Simulation summary

ordered Mg$_{0.5}$Cd$_{0.5}$O in R$\bar{3}$m, rhombohedral by HSEsol -> theoretical minimum direct band gap 3.52 eV, calculated density 6.44 g/cm^3, energy above the lowest-energy combination of other phases 56 meV per atom
Mg3Hg2Se5 in C2 by DFT (r2SCAN) -> K$_{0}$ 49 GPa
Cu$_{3}$Mo$_{2}$O$_{9}$ in P$\bar{1}$, triclinic by harmonic phonons (r2SCAN+U, with PBEsol+U's Born charges) -> RMS displacement of Cu along one axis at 298 K (r2SCAN+U) 0.101 Å, Cu-projected mean phonon frequency from r2SCAN+U 201 cm-1, minimum r2SCAN+U frequency over Γ-point optical phonons and cell-doubling zone-boundary phonons 41 cm-1
LiPrAg$_{2}$P$_{2}$ in P$\bar{3}$m1, trigonal by r2SCAN+rVV10 (remark: 4f moments left out) -> net spin moment 0.0 μB per atom
Ag$_{2}$HgGeS$_{4}$ in Pc, monoclinic by hybrid DFT (HSE06) -> theoretical E$_{g}$ 1.5 eV
Cu$_{2}$ZnSiSe$_{2}$S$_{2}$ in C2, monoclinic by r2SCAN's bands fitted to HSE06's (with spin-orbit coupling) -> bandgap of the input band structure (HSE06 with SOC) 2.03 eV
AlTa$_{2}$O$_{6}$ in P2$_{1}$/c, monoclinic, temperature: 300 by Boltzmann equation in r2SCAN -> directionally averaged lattice thermal conductivity κ$_{L}$ at 300 K from the r2SCAN phonon BTE 8.69 W/m-K, κ$_{lat}$ along the lowest-conductivity axis (T = 300 K, BTE, r²SCAN) 8.48 W/m-K, lattice thermal conductivity anisotropy ratio κ$_{max}$/κ$_{min}$ at 300 K (BTE, r2SCAN) 1.05, mode-averaged phonon linewidth normalized by frequency at 300 K with the r2SCAN meta-GGA 1.5 %, ratio of coherence conductivity κ$_{c}$ to total lattice thermal conductivity κ$_{L}$ at 300 K (BTE with the r2SCAN functional) 7.36 %
La$_{3}$ScO$_{6}$ in R$\bar{3}$, rhombohedral, (21$\bar{3}$1) surface plane by r2SCAN+rVV10 -> surface energy γ 1.2 J m⁻²
Na$_{2}$ZnO$_{2}$ in P2$_{1}$/c, monoclinic by hybrid DFT (HSE06) -> theoretical E$_{g}$ 3.1 eV
LiNO3 in R-3c by strained cells' levels (r2SCAN, without spin-orbit coupling) -> DP constant for holes 1.2 eV
Er2Ni2Sn in P4/mbm by DFT (r2SCAN) -> calculated density 9.98 g/cm^3, energy above the lowest-energy combination of other phases 18 meV per atom, density of states at the Fermi energy 0.54 per eV per atom
MgZn3Se4 in I-42m by HSEsol -> volume 23 Å³/atom
Y$_{3}$TaN$_{4}$ in Cmmm, orthorhombic by DFT (r2SCAN) -> net spin moment 0.0 μB per atom
stannous telluride in Pnma, orthorhombic, temperature: 600, bands: hse06, carriers: electrons, doping: 19 by strained cells' levels (r2SCAN, without spin-orbit coupling) -> CBM deformation potential E$_{def}$ 4.4 eV
SbTeI in C2/m by r2SCAN+rVV10 -> shear modulus G 10 GPa, Young's modulus (Y) 26 GPa
YScN$_{2}$ in R$\bar{3}$m, rhombohedral by r2SCANh -> ε$_{∞}$ 8.71, frequency of the lowest-lying optic mode at the zone centre 169 cm-1, frequency of the highest optical mode at the Γ point (LO–TO splitting included) 626 cm-1
Mg3ZnS4 in Pmn21 by G0W0 from r2SCAN (with r2SCAN's spin-orbit coupling added) -> theoretical E$_{g}$^dir (G0W0+SOC) 5.09 eV, theoretical G₀W₀+SOC gap difference E$_{g}$(direct) − E$_{g}$(fundamental) 0.00 eV
Ca3Ru2O9 in P-1 by DFT (r2SCAN) -> calculated density 4.19 g/cm^3, energy above the lowest-energy combination of other phases 55 meV per atom, E$_{coh}$ per atom 5.16 eV/atom
AgInTe2 in I-42d by r2SCAN+rVV10 -> volume 33 Å³/atom; vs observed: volume = 33.02 Å³/atom (diffraction)
NaTiF4 in Pbcn by r2SCAN+U -> enthalpy of formation -3.5 eV/atom
ZnGaON in Pca2$_{1}$, orthorhombic by hybrid DFT (HSE06) -> theoretical minimum direct band gap 2.65 eV, calculated density 5.88 g/cm^3, energy above the lowest-energy combination of other phases 8 meV per atom
dicalcium germanate in Cmc2$_{1}$, orthorhombic by r2SCAN0 -> theoretical minimum direct band gap 6.51 eV, calculated density 4.49 g/cm^3, energy above the lowest-energy combination of other phases 183 meV per atom; vs observed: Ca2GeO4 (γ, olivine type, Pnma): density = 3.53 g/cm³
Ag$_{2}$HgSiSe$_{4}$ in I$\bar{4}$2m, tetragonal by DFT (r2SCAN) -> shear modulus G 14 GPa, Young's modulus (Y) 38 GPa
strontium zincate in Pnma, orthorhombic by r2SCAN with the gap of HSE06, with independent particles -> max. principal RI (λ = 532 nm) 1.97